DFT results

Ba3HfZr2O9 (Cmmm), +1% biaxial strain in the (001) plane by PBE -> average volume per atom 15 A^3/atom
La2ScAlO6 (P4/mmm), at 4.5 GPa by PBEsol -> calculated bandgap 2.9 eV
P2O2S (I4/mmm, no. 139) by PBEsol -> unit-cell edge length a 3.356 angstrom, c-axis length 10.08 angstrom, density 3.685 g cm⁻³, average distance from each atom to its closest neighbor 2.146 angstrom
PdPtSi (P-62m, no. 189) by SevenNet-l3i5 (machine-learned potential) -> minimum optical phonon frequency ω_min at the Γ point (imaginary modes negative) 34.44 cm⁻¹
A15 trivanadium silicide by r2SCAN (remark: without LO-TO splitting) -> highest Γ-point phonon frequency 351 cm⁻¹
W3S5Se, sheet, +0.75% uniaxial strain along a shortest lattice vector by PBE -> CBM effective mass 0.30 m_e
InGaSe2 (P4/mmm) by PW91 -> bulk modulus K 53 GPa
TiCr3S6 (R3) by r2SCAN -> total magnetic moment per atom 0.4 μB per atom
Au3AgSe2 (R-3m, no. 166) by PBE -> minimum optical phonon frequency ω_min at the Γ point (imaginary modes negative) 42.14 cm⁻¹
RuBiO3 (R3c, no. 161) by PBEsol -> average volume per atom 12 A^3/atom
ordered ReSe0.5Te1.5 (P3m1, no. 156), at the lattice parameters of W2SeTe3 by rev-vdW-DF2 -> average distance from each atom to its closest neighbor 2.650 angstrom, ⟨d⟩ from the Re site to its 6 NNs 2.667 angstrom
HfSi7C8 (P3m1) by GFN1-xTB (tight binding) -> average volume per atom 12 A^3/atom
ordered Sn0.5Ge1.5SiN4 (Pm, no. 6), uniaxial [100] strain of +2.4% by mBJ -> calculated Eg^dir 3.320 eV
Mg2SSe (P3m1) by PBE -> static dielectric constant 7
W4S5Se3 (P3m1), -3% biaxial strain in the (0001) plane, other dimensions held by AM05 -> calculated Eg^dir 1.502 eV
Co5IrMoTa (Amm2, no. 38) by r2SCAN (remark: doubtful: it includes the strain energy of another functional's geometry) -> ΔEf -0.1 eV per atom
BP, sheet by HSEsol -> calculated bandgap 1.3 eV
nickel antimonide (Fm-3m, no. 225) by PBE -> average volume per atom 18 A^3/atom; vs measured: NiSb (P63/mmc): volume = 17.28 Å³/atom (diffraction)
ordered W0.5Mo0.5N (Pmm2, no. 25), +1.5% strain along the [010] axis, no transverse cell relaxation by r2SCAN -> DOS within ~0.2 eV of EF 0.509 states/eV per atom, Fermi-surface average of vF 5.425 10⁵ m/s, strain energy per atom 5.119 meV atom⁻¹, uniaxial normal stress (compression negative) 10.71 GPa
ordered Ba0.5Ca0.5TiO3 (P4mm, no. 99), uniaxial [110] strain of -1% by rigid-ion Morse (force field) (remark: doubtful: it relaxed to a cell whose proportions differ from the given one's by over 8%) -> strain energy per atom 0.990 meV atom⁻¹, uniaxial normal stress (compression negative) -2.638 GPa
ordered In0.75Ga0.25AlO3 (R3, no. 146) by PBEsol -> unit-cell edge length a 5.087 angstrom, c-axis length 26.71 angstrom, density 5.942 g cm⁻³, average distance from each atom to its closest neighbor 1.924 angstrom
half-Heusler BiCuMg (F-43m, no. 216) by PBEsol -> density 7.751 g cm⁻³, average distance from each atom to its closest neighbor 2.744 angstrom, unit-cell edge length a 6.336 angstrom, ⟨d⟩ from the Cu site to its 8 NNs 2.744 angstrom; vs measured: a = 6.256 Å (cubic fluorite-like)
HfSSe (P3m1, no. 156), ε_biax = +1.5% in the (0001) plane by vdW-DF -> average volume per atom 26 A^3/atom
Pb2RuNbO6 (P4/mcc) by r2SCAN (remark: doubtful: it includes the strain energy of another functional's geometry) -> ΔEf -1.8 eV per atom
antifluorite Rb2S (Fm-3m), at 6 GPa by GW (G₀W₀@LDA) -> calculated bandgap 4.0 eV
CuSbS2 (R3m) by PBE -> DOS within ~0.2 eV of EF 0.542 states/eV per atom
ordered NaTa0.5Nb0.5O3 (P4/m, no. 83), +3% biaxial strain parallel to (001), zero out-of-plane strain by PBE -> strain energy per atom 17.77 meV atom⁻¹, average in-plane stress (tensile positive) 7.741 GPa
face-centered cubic ruthenium metal by PBEsol -> DOS within ~0.4 eV of EF 1.054 states/eV per atom
RuNb4VN6 (P3m1) by MACE-MPA-0 (machine-learned potential) -> average volume per atom 11 A^3/atom
ordered PbGe0.75Sn0.25 (R3m, no. 160) by PET-MAD-S 1.6 (machine-learned potential) -> minimum optical phonon frequency ω_min at the Γ point (imaginary modes negative) 20.86 cm⁻¹
cuprous chromite (C2/m, no. 12), ε_biax = +1% in the (001) plane by CHGNet 0.3.0 (machine-learned potential) (remark: doubtful) -> average volume per atom 12 A^3/atom; vs measured: unstrained CuCrO2 (R-3m): volume = 10.91 Å³/atom (diffraction)
ordered W0.5Mo0.5SeTe (Pm, no. 6), uniaxial [100] strain of +1% by LDA -> DOS within ~0.4 eV of EF 0.322 states/eV per atom